Computed values

* monoclinic SnPbS2 [Cm, No. 8]: HSE06 calculated Eg^dir 1.47 eV
* tetragonal Ca4SbPO [I4mm, No. 107]: HSE06 calculated Eg^dir 2.04 eV
* ZrAuAl [F-43m]: HSE06 calculated Eg^dir 0.86 eV
* triclinic Ag2RuO6As [P-1, No. 2]: PBEsol calculated Eg^dir 0.23 eV
* CuAu-ordered CuAlSe2 [P-4m2]: HSE06 calculated Eg^dir 1.90 eV, volumetric mass density 4.72 g/cm^3; vs measured: CuAlSe2 (I-42d): band gap 2.65 eV; CuAlSe2 (chalcopyrite, I-42d): density 4.7 g/cm³
* rhombohedral Ni2TlSe3 [R-3m, No. 166]: PBE calculated Eg^dir 0.32 eV
* rhombohedral CdNaCl3 [R-3, No. 148]: HSE06 calculated Eg^dir 5.34 eV
* hexagonal PbCl2 [P6_3mc, No. 186]: HSE06 calculated Eg^dir 4.81 eV; vs measured: PbCl2 (Pnma): band gap 4.86 eV (probably a direct gap, at an unstated temperature, from optical spectra, on microcrystals embedded in NaCl)
* trigonal AlSrGeH [P3m1, No. 156]: r²SCANh calculated Eg^dir 1.34 eV, volumetric mass density 4.00 g/cm^3
* rhombohedral BiLuCl6 [R-3, No. 148]: HSE06 calculated Eg^dir 4.77 eV
* monoclinic V2CdO6 [Cm, No. 8]: HSE06 calculated Eg^dir 3.98 eV
* TaMoO4 [I41md]: HSE06 calculated Eg^dir 1.76 eV, volumetric mass density 7.99 g/cm^3
* monoclinic RuMgLaSrO6 [P2_1/m, No. 11]: r2SCAN calculated Eg^dir 1.19 eV
* BaSr3Sb2O [I4mm]: HSE06 calculated Eg^dir 1.38 eV
* monoclinic VTi2NaO6 [P2_1/m, No. 11]: r²SCAN+rVV10 calculated Eg^dir 0.83 eV
* tetragonal BeCaSiO4 [I-4, No. 82]: HSE06 calculated Eg^dir 7.45 eV, volumetric mass density 2.90 g/cm^3, ΔE vs. competing phases 16 meV per atom
* Ba2Ca(BO3)2 [R-3m]: r2SCAN calculated Eg^dir 5.03 eV
* orthorhombic CdGeAsP [I2_12_12_1, No. 24]: HSE06 calculated Eg^dir 1.06 eV
* monoclinic Ni3Mg2O8 [P2/m, No. 10]: r²SCAN+U calculated Eg^dir 1.75 eV
* rhombohedral HfMnO3 [R32, No. 155]: HSE06 calculated Eg^dir 4.65 eV
* trigonal AlScCO [P-3m1, No. 164]: HSE06 calculated Eg^dir 2.13 eV
* monoclinic ThCN [C2/c, No. 15]: r2SCAN calculated Eg^dir 2.31 eV
* triclinic Li14Si3O13 [P-1, No. 2]: HSE06 calculated Eg^dir 6.74 eV
* orthorhombic CrLi2O3 [Fddd, No. 70]: HSE06 calculated Eg^dir 2.64 eV, volumetric mass density 3.81 g/cm^3
* orthorhombic Li12O7 [Cmmm, No. 65]: HSE06 calculated Eg^dir 5.81 eV
* SbSe2I7 [P21/m]: HSE06 calculated Eg^dir 1.10 eV
* monoclinic NbLaBa2O6 [C2/m, No. 12]: r²SCANh calculated Eg^dir 4.55 eV, volumetric mass density 6.22 g/cm^3, ΔE vs. competing phases -15 meV per atom
* triclinic PbBaBr4 [P-1, No. 2]: HSE06 calculated Eg^dir 4.50 eV
* tetragonal BiLuO2Cl2 [P4mm, No. 99]: r2SCAN calculated Eg^dir 3.49 eV
* monoclinic GaSe6Cl3 [Cm, No. 8]: rev-vdW-DF2 calculated Eg^dir 1.62 eV
* monoclinic Ta3Y2Rb3O12 [Cm, No. 8]: HSE06 calculated Eg^dir 4.71 eV
* triclinic CaBa2PoO6 [P1, No. 1]: r²SCANh calculated Eg^dir 3.22 eV, volumetric mass density 6.48 g/cm^3, ΔE vs. competing phases 31 meV per atom